{"compound": "Na2CuBiF6", "space_group": "P4/mmm, No. 123", "method": "DFT (PBE)", "volume [Å³ per atom]": 18.4}
{"compound": "cotunnite (lead chloride)", "space_group": "Pnma, No. 62", "system": "+3.6% biaxial strain in the (010) plane", "measured": "unstrained PbCl2 (Pnma): volume 25.91 Å³/atom (diffraction)", "method": "DFT (PBE)", "volume [Å³ per atom]": 29.4}
{"compound": "CoPd", "space_group": "C2/m", "system": "+1% biaxial strain in the (100) plane", "method": "DFT (PBE)", "volume [Å³ per atom]": 13.5}
{"compound": "PbTi2SnO6", "space_group": "P4mm, No. 99", "method": "PET-OMAD-S (machine-learned potential)", "volume [Å³ per atom]": 12.8}
{"compound": "HfZr2TiO8", "space_group": "P-4m2", "system": "at 16 GPa", "method": "DFT (PBEsol)", "volume [Å³ per atom]": 10.0}
{"compound": "scandium niobate (ScNbO4)", "space_group": "P-4m2, No. 115", "system": "at 6 GPa", "method": "rSCAN", "volume [Å³ per atom]": 10.2}
{"compound": "fcc platinum", "measured": "volume 15.09 Å³/atom (diffraction)", "method": "MS2", "volume [Å³ per atom]": 14.9}
{"compound": "lanthanum metaborate (LaB3O6)", "space_group": "C2, No. 5", "measured": "LaB3O6 (C2/c): volume 10.53 Å³/atom (diffraction)", "method": "DFT (PBE)", "volume [Å³ per atom]": 12.0}
{"compound": "cubic cesium lead bromide", "space_group": "Pm-3m, No. 221", "system": "-1.2% uniaxial strain along [110]", "measured": "unstrained CsPbBr3 (Pm-3m): volume 40.45 Å³/atom (diffraction)", "method": "DFT (PBE)", "volume [Å³ per atom]": 43.2}
{"compound": "VSSe", "space_group": "P-6m2", "system": "no spin", "method": "vdW-DF-cx", "volume [Å³ per atom]": 17.9}
{"compound": "Ta3Ni2Al4", "space_group": "C222, No. 21", "method": "SevenNet-l3i5 (machine-learned potential)", "volume [Å³ per atom]": 15.5}
{"compound": "ordered In0.5Al0.5N", "space_group": "Pmn21, No. 31", "system": "+1.5% biaxial strain in the (001) plane", "method": "PET-MAD-S 1.6 (machine-learned potential)", "volume [Å³ per atom]": 13.0}
{"compound": "AuCdPb8", "space_group": "C222, No. 21", "method": "DFT (PBE)", "volume [Å³ per atom]": 31.0}
{"compound": "La4PbSb2", "space_group": "I-42d, No. 122", "system": "+2.4% biaxial strain in the (001) plane", "method": "SevenNet-0 (machine-learned potential)", "volume [Å³ per atom]": 34.4}
{"compound": "ordered Ge0.5Si0.5O2", "space_group": "Cc, No. 9", "system": "-1% biaxial strain in the (100) plane", "method": "rigid-ion Morse (force field)", "volume [Å³ per atom]": 14.8}
{"compound": "ordered LiGaS0.5Se1.5", "space_group": "P3m1, No. 156", "method": "PBE+D3(BJ)", "volume [Å³ per atom]": 19.5}
{"compound": "YScIn2N4", "space_group": "Pmmm, No. 47", "method": "DFT (PBEsol)", "volume [Å³ per atom]": 12.7}
{"compound": "CdPbAs2", "space_group": "Aem2", "method": "r2SCAN meta-GGA", "volume [Å³ per atom]": 30.1}
{"compound": "fluorite-type CoSi2", "space_group": "Fm-3m", "measured": "volume 12.87 Å³/atom (diffraction)", "method": "GFN1-xTB (tight binding)", "volume [Å³ per atom]": 13.7}
{"compound": "ordered AlP0.375As0.625", "space_group": "R3m, No. 160", "method": "GFN1-xTB (tight binding)", "volume [Å³ per atom]": 21.5}
{"compound": "Fe2CoPd", "space_group": "Cmmm, No. 65", "method": "DFT (PBEsol)", "volume [Å³ per atom]": 12.1}
{"compound": "ordered HgS0.25Te0.75", "space_group": "Pmm2, No. 25", "method": "r2SCAN meta-GGA", "volume [Å³ per atom]": 33.0}
{"compound": "tetradymite-type Sb2SeTe2", "space_group": "R-3m, No. 166", "system": "-1.6% biaxial strain in the (0001) plane", "measured": "unstrained Sb2SeTe2 (R-3m): volume 30.32 Å³/atom (302 K, diffraction)", "method": "PBE+D3(BJ)", "volume [Å³ per atom]": 29.2}
{"compound": "α-cesium lead iodide", "space_group": "Pm-3m, No. 221", "measured": "CsPbI3 (Pnma): volume 44.51 Å³/atom (295 K, diffraction)", "method": "PET-OMAD-S (machine-learned potential)", "volume [Å³ per atom]": 48.7}
{"compound": "ordered W0.25Mo0.75S1.5Se0.5", "space_group": "P-6m2, No. 187", "system": "+2.25% uniaxial strain along [11-20]", "method": "PBE+D3(BJ)", "volume [Å³ per atom]": 18.1}
{"compound": "YGaN2", "space_group": "R-3m", "method": "DFT (PBE)", "volume [Å³ per atom]": 12.2}
{"compound": "Mg2MoB6", "space_group": "P6/mmm", "method": "PET-OMat-S (machine-learned potential)", "volume [Å³ per atom]": 9.3}
{"compound": "SnWO5", "space_group": "Pmn21, No. 31", "system": "at 9 GPa", "method": "SevenNet-l3i5 (machine-learned potential)", "volume [Å³ per atom]": 13.9}
{"compound": "Pb8SeTe7", "space_group": "C2/m", "system": "+1.6% uniaxial strain along [010]", "method": "PET-MAD-S 1.6 (machine-learned potential)", "volume [Å³ per atom]": 34.6}
{"compound": "LiNbO3", "space_group": "C2/m", "measured": "LiNbO3 (R3c): volume 10.62 Å³/atom (293 K, diffraction)", "method": "MACE-MPA-0+D3(BJ) (machine-learned potential)", "volume [Å³ per atom]": 12.0}
{"compound": "CdSbSnI", "space_group": "Pmmn, No. 59", "method": "PBE+D3(BJ)", "volume [Å³ per atom]": 30.0}
{"compound": "TiGe", "space_group": "F-43m, No. 216", "method": "r2SCAN meta-GGA", "volume [Å³ per atom]": 24.6}